First-principles data

compound, space group, case, theory, remark, mean atomic volume [Å3/atom], observed
GeScSbS4, I-4m2, -, PBEsol, -, 21.3, -
AuCuIn, Cmcm, -, PET-MAD-S 1.6 (machine-learned potential), -, 17.1, -
HgMgS2, P3m1, -, PET-OMat-S (machine-learned potential), -, 25.0, -
MnPS3, C2/m, -, rev-vdW-DF2, -, 19.9, -
W3MoO12, Pmm2, under uniaxial strain of +1.2% in the [010] direction, PBE, -, 14.4, -
HfTa2NbN4, P-6m2, "P-6m2 ordering, 40% unlike pairs", MACE-MPA-0 (machine-learned potential), -, 11.0, -
MgZnAl4O8, F-43m, -, PBE, -, 9.7, -
TiRu, R-3m, -, SevenNet-0 (machine-learned potential), -, 15.6, TiRu (Pm-3m): volume 14.42 Å³/atom (diffraction)
Ir8GeSi7, R3, -, PBEsol, -, 13.4, -
SiO2, Ima2, +2.25% biaxial strain in the (100) plane, non-SCC DFTB (tight binding), -, 17.3, unstrained SiO2 (P3221): volume 12.56 Å³/atom (diffraction)
HfZr3AlN3, P-6m2, -, r²SCAN, -, 14.1, -
Y2AsPO8, I-4m2, -, LAK, -, 12.8, -
β-lutetium borate, -, -1% equibiaxial strain in (0001), CHGNet 0.3.0 (machine-learned potential), -, 11.2, unstrained LuBO3 (R-3c): volume 11.31 Å³/atom (diffraction)
dihafnium sulfide (Hf2S), P63/mmc, +1.5% equibiaxial strain in (11-20), PBE, -, 19.8, -
Ti4GaC2Bi, P-6m2, under uniaxial strain of -0.75% in the [0001] direction, PET-OMat-S (machine-learned potential), -, 14.9, -
gamma-TiFeH2, Cmmm, initialized in the P2/m phase, MACE-MPA-0 (machine-learned potential), not the ground state, 7.4, TiFeH2 (P2/m): volume 7.78 Å³/atom (diffraction)
Ga2NAs, R3m, -, PBE+D3(BJ), -, 17.0, -
SnSiO4, P-3m1, -, r²SCAN, -, 21.8, -
GeSi2N4, Pm, -, SevenNet-0+D3(BJ) (machine-learned potential), -, 11.1, -
Sr2TiNbO6, P4/mmm, +0.8% equibiaxial strain in (100), r²SCAN, -, 12.7, -
Mg2CeLa, Fm-3m, -1% equibiaxial strain in (001), PET-OMat-S (machine-learned potential), -, 29.7, -
Cu2GaAlS4, I-4, -, PBE, -, 19.2, -
In6GaSbAs6, R3m, under an applied pressure of 1.5 GPa, MACE-MPA-0 (machine-learned potential), -, 28.9, -
LiCuO, Cmcm, -, PBEsol, -, 12.5, LiCuO (I4/mmm): volume 11.50 Å³/atom (diffraction)